compound  space group  case  method  result  expt.
CdCl2-type NiCl2  R-3m  -  r2SCAN+rVV10  hole conductivity effective mass (directional harmonic mean) 1.178 m_0; largest on-site spin moment 1.563 μ_B  ordered moment = 2.11 μB (for Ni)
MoW3Si8  C2/m  -  PBEsol  V/N 13.4 A^3/atom  -
VSnS4  -  two-dimensional (2D) nanosheet, +1.5% biaxial strain in its plane  LDA  workfunction 6.11 eV  -
ordered Hf0.8Zr0.2N  #166  -  PBEsol  lattice constant a 3.184 Å; unit cell dimension c 39.02 Å; density 12.73 g/cm^3; average distance from each atom to its closest neighbor 2.241 Å; minimum distance from Hf to its nearest neighbors 2.220 Å; longest Hf–X distance (X = first-shell neighbor) 2.254 Å  -
TaNbSe3  P21/m  +3% uniaxial strain along [010], other dimensions held  PBE  calculated energy gap 0.00 eV  -
zinc-blende MnN  -  +2% biaxial strain in the (110) plane, other dimensions held  PET-OMat-S (machine-learned potential)  minimum optical phonon frequency ω_min at the Γ point (imaginary modes negative) 528.6 cm^-1  -
TiO2-II  #60  +3% biaxial strain in the (010) plane  PBE  average electronic part of the relative permittivity 7.777; n∞ (orientational average) 2.789  unstrained TiO2 (phase not stated): refractive index = 2.584 (single crystal); unstrained TiO2 (rutile, P42/mnm): electronic permittivity = 7.3 (square of refractive index)
Ti3SeS5  -  two-dimensional (2D) nanosheet  PBE  workfunction 5.53 eV  -
WTiO4  #31  at 2 GPa  PBEsol  V/N 10.7 A^3/atom  -
zinc-blende AlN  -  -  GW (G0W0 from PBE)  calculated lowest direct bandgap 5.587 eV  AlN (F-43m): smallest direct gap = 5.93 eV (film, spectroscopic ellipsometry)
ordered W0.5Mo0.5SeTe  #187  +0.75% biaxial strain in the (0001) plane  r2SCAN+D3(BJ)  V/N 23.1 A^3/atom  -
SrScCu10  #191  at 16 GPa  r2SCAN  average DOS within approximately ±0.4 eV of the Fermi level 0.435 states/eV per atom  -